DFT results

- ordered CdS0.25Se0.75 (P3m1, #156), neutral S vacancy defect (Vac(S)), 32-site supercell: HSE06@PBE theoretical max. energy gap near EF 1.838 eV, theoretical highest occupied to lowest unoccupied eigenvalue gap 1.838 eV
- Br3ClH8Li4O4 (Pm, #6): DFT-PBEsol cell volume per atom 11.9 Å^3/atom
- ordered Al0.25In0.75N (P-43m, #215): r2SCAN+D3(BJ) bulk modulus 159 GPa
- Pt3SSe5 (Cm): PBE+D3(BJ) cell volume per atom 19.4 Å^3/atom
- InGaS2 (P-3m1), neutral In interstitial, under +0.75% of biaxial strain in the (0001) plane, 32-atom cell, from the pure elements: DFT (LDA) (remark: doubtful: it includes the strain energy of another functional's geometry) formation energy E_f 1.13 eV
- chalcopyrite CuInS2 (110) surface, film 3.9 angstroms in thickness: DFT-PBEsol average distance from each atom to its closest neighbor 2.287 Å, slab thickness between the outermost nuclei 2.496 Å, minimum distance between any two atoms 2.195 Å
- MgO3Zn2 (010) surface (Imm2, #44), film 4.9 angstroms in thickness: DFT-r2SCAN theoretical E_gap 2.31 eV [experimental value: MgO3Zn2 (alloy, P63mc): band gap 3.99 eV (film, optical transmission)]
- ordered Na0.5Li0.5TaO3 (R3, #146): DFT-PBEsol static dielectric constant 17.5
- ordered MoS1.5Te0.25Se0.25, 2D sheet: DFT-r2SCAN (remark: doubtful) CBM depth below vacuum 4.37 eV
- ordered VCl1.5Br1.5, 2D sheet: r2SCAN+rVV10 theoretical E_gap 0.00 eV
- S2Se4Sn3 (Cm, #8), 2D sheet, thickness of 2 layers: PBE+D3(BJ) theoretical E_gap 0.73 eV
- Fe2CoRh (Fm-3m): DFT-PBE near-Fermi-level density of states (DOS, window half-width ≈ 0.4 eV) 0.845 states/eV per atom, spin polarisation near the Fermi level -59.16 %, highest spin magnetic moment among all atomic sites 2.913 μB